Computed values

crystal  symmetry  case  functional  remark  result  measured
Au1 In2 Sn2  C2/c  -  PBE  -  lattice constant a 6.713 Å; lattice constant b 11.88 Å; lattice constant c 6.534 Å; density 8.474 g/cm³; mean distance to the nearest neighbour 2.886 Å; β of the conventional cell 92.22 °  -
Pb2SSe  Amm2  -  rev-vdW-DF2  -  energy of formation -0.6 eV per atom  -
Ga1 S1  -  two-dimensional crystal  HSE06@PBE  -  electron affinity 3.4 eV  -
As1 Br4 Cu1  C2/m  1 GPa  PBE+D3(BJ)  -  lowest optical phonon at the zone centre (negative if imaginary) -38.76 cm⁻¹  -
CPH₆F  -  two-dimensional crystal  LDA  -  mean electron mass 0.82 electron masses  -
Au2 Cl3  R-3c  -  revPBE  -  calculated band gap 0.0 eV  -
LiNaCo2O4  C2/m  -  PBEsol  -  energy of formation -1.5 eV per atom  -
2H β-GaSe  -  1.5 GPa  GW (G0W0 from PBE)  -  calculated smallest direct gap 1.834 eV  GaSe (P63/mmc) at ambient pressure: smallest direct gap = 1.97 eV (powder, diffuse reflectance)
Cd1 Mn3 Zn2  Cmmm  -  PBEsol  doubtful  lattice constant c 3.699 Å; mean distance from the Cd site to its 12 nearest neighbours 2.728 Å  -
As1 F1 Mg1 Zn1  P3m1  -  PBE+D3(BJ)-ATM  -  mean electron mass 0.22 electron masses  -
Nd2CuO4-type La₂PdO₄  -  8 GPa  r2SCAN+rVV10  doubtful  density of states within about 0.2 eV of the Fermi level 0.252 states/eV per atom  -
alpha-WC  -  -  LDA  -  bulk modulus 423 GPa  bulk modulus = 384 GPa (WC type)
YNbO4  P-4m2  at 10 GPa  r2SCAN  -  hole mass (harmonic mean over directions) 1.350 m_e  -
Cr4 Li5 Mn1 O10  R-3m  -  PBE+U  -  volume 9 Å³ per atom  -
Fe₂W Laves phase  -  -  PBEsol  doubtful  net moment 0.4 μB per atom  -
ordered Ge₀.₇₅Si₀.₂₅O₂  P2/m  biaxially strained by +2.4% in the (010) plane  PW91  -  calculated band gap 1.6 eV  -
PbAs2O6  P-31m  at 5 GPa  PBE  -  volume 13 Å³ per atom  -
rock-salt ZnTe  Fm-3m  -  rSCAN  -  calculated band gap 0.0 eV  ZnTe (zincblende, F-43m): band gap = 2.28 eV (300 K)
Au1 Sb2 Sn2  C2/c  -  r2SCAN  -  density of states within about 0.2 eV of the Fermi level 0.386 states/eV per atom  -
Cd5HgTe6  P3m1  -  LDA  -  energy of formation -0.3 eV per atom  -
C11b MoSi₂  -  -2.4% [001] uniaxial strain  PBE  -  density of states within about 0.2 eV of the Fermi level 0.079 states/eV per atom; energy relative to the unstrained cell 12.24 meV/atom; uniaxial stress, positive in tension -12.18 GPa  -
orthorhombic La₂TiO₅  -  +1.6% [100] uniaxial strain  r2SCANh  -  calculated band gap 4.7 eV  -
Na1 Ni1 S2  C2/c  -  PBEsol  -  lowest optical phonon at the zone centre (negative if imaginary) 71.35 cm⁻¹  -
ordered Mg₀.₅Cd₀.₅Ge₀.₅Si₀.₅O₃  R3  biaxially strained by +3% in the (0001) plane, cell otherwise fixed  PBE0@PBE  -  calculated band gap 5.0 eV  -